{"formula": "HgCdSe2", "sg": "Cm", "case": "at 4 GPa", "xc": "DFT-r2SCAN", "remark": "without LO-TO splitting", "ω_max(Γ) [cm-1]": 206}
{"formula": "Be2CdS4Zn", "sg": "Pm, #6", "case": "cell parameters taken from Be2ZnCdSe4", "xc": "DFT-r2SCAN", "remark": "without LO-TO splitting", "ω_max(Γ) [cm-1]": 480}
{"formula": "Ga3PSb2", "sg": "P3m1, #156", "case": "+3% [0001]/[11-20] shear strain", "xc": "PET-OMat-S (machine-learned potential)", "remark": "without LO-TO splitting", "ω_max(Γ) [cm-1]": 325}
{"formula": "Au2BaP4", "sg": "Fddd, #70", "case": "(010)-plane biaxial strain: +1%", "xc": "DFT-PBEsol", "remark": "without LO-TO splitting", "ω_max(Γ) [cm-1]": 441}
{"formula": "B2GaIn3P6", "sg": "P3m1, #156", "xc": "DFT-r2SCAN", "remark": "without LO-TO splitting", "ω_max(Γ) [cm-1]": 746}
{"formula": "MnSnF6", "sg": "P-1", "case": "on the lattice of CuSnF6", "xc": "DFT-HSE06", "remark": "without LO-TO splitting", "ω_max(Γ) [cm-1]": 622}
{"formula": "Cr2FeS4", "sg": "C2/m, #12", "case": "under 6 GPa", "xc": "DFT-PBEsol", "remark": "without LO-TO splitting", "ω_max(Γ) [cm-1]": 468, "expt.": "Cr2FeS4 (cubic spinel, Fd-3m) at ambient pressure: highest zone-centre phonon = 380 cm⁻¹ (single crystal, FIR reflectivity)"}
{"formula": "CaN3Ti2", "sg": "Immm, #71", "xc": "DFT-HSE06", "remark": "without LO-TO splitting", "ω_max(Γ) [cm-1]": 682}
{"formula": "corundum-type O3V2", "sg": "R-3c, #167", "xc": "DFT-r2SCAN", "remark": "without LO-TO splitting", "ω_max(Γ) [cm-1]": 570}
{"formula": "Ge4Ta3TiZr4", "sg": "I-42m, #121", "xc": "PET-MAD-S 1.6 (machine-learned potential)", "remark": "without LO-TO splitting", "ω_max(Γ) [cm-1]": 279}
{"formula": "VCuGa2", "sg": "P4/mmm", "xc": "DFT-PBEsol", "remark": "without LO-TO splitting", "ω_max(Γ) [cm-1]": 290}
{"formula": "Au2Pt", "sg": "C2/m, #12", "case": "ε_[100] = +1.2%, uniaxial", "xc": "CHGNet 0.3.0 (machine-learned potential)", "remark": "without LO-TO splitting", "ω_max(Γ) [cm-1]": 112}